Computed values

When CoAl₂ (space group Fd-3m, no. 227) is calculated with r2SCAN, the modulus of rigidity (G) is 83 GPa and the elastic modulus is 209 GPa. We ran r2SCAN on the O self-interstitial in high-temperature Ba₃Y(BO₃)₃ and found that its E_bind (single O interstitial) is -0.98 eV, its V(host + one O atom) − V(host) is 11.4 Å³ and its change in total magnetization of the cell upon insertion of one O atom is 0.00 μB. When Na2CuSb (space group Cmcm) is calculated with r²SCAN+rVV10, the formation enthalpy is -0.4 eV per atom. When DyCr(BO₃)₂ (space group R-3, no. 148) is calculated with r²SCAN+U (remark: 4f moments left out; the magnetic order is undecided), the magnetic moment per atom is 0.3 μB per atom. When Ti₃Sn₅S₁₂ (space group Pm, no. 6) is calculated with evGW0 from r²SCAN, the minimum direct band gap (evGW0) is 1.28 eV. When La₂InSi₂ (space group Pbam, no. 55) is calculated with r²SCAN+rVV10, the modulus of rigidity (G) is 41 GPa and the elastic modulus is 102 GPa. We ran r²SCAN+rVV10 on Hf₂SiPTe₂ (space group P-4m2, no. 115) and found that its magnetic moment per atom is 0.0 μB per atom. We ran HSEsol on Cu₁₆Zn₇CrSn₈S₃₂ (space group C2, no. 5) and found that its density is 4.65 g/cm3 and its formation energy ΔEcp relative to the most competing phases is 15 meV/atom. When the (110) surface plane of Ni₄Nb₂O₉ (space group Pbcn, no. 60) is calculated with r²SCAN+rVV10, the surface energy γ is 1.4 J m⁻². We ran r2SCAN on NaV₂O₄ (space group Pnma, no. 62) and found that its volume is 10 Å3/atom. As measured, NaV2O4 (C2/c) has a volume of 11.58 Å³/atom (293 K, diffraction). We ran r2SCAN on NbNiB (space group Cmcm, no. 63) and found that its density is 8.10 g/cm3, its formation energy ΔEcp relative to the most competing phases is 22 meV/atom and its N(EF) is 0.41 per eV per atom. We ran r2SCAN on Ca₂Nd₂NiMnO₈ (space group P2₁, no. 4) and found that its density is 5.88 g/cm3 and its formation energy ΔEcp relative to the most competing phases is 36 meV/atom.